How well do first-principles methods describe Cu2CdGeSe4 (I-42m)?

Lattice constant c: calculated: PBE 11.24 Å | experiment: 11.051 Å (powder X-ray diffraction); 11.053 Å (α, stannite type)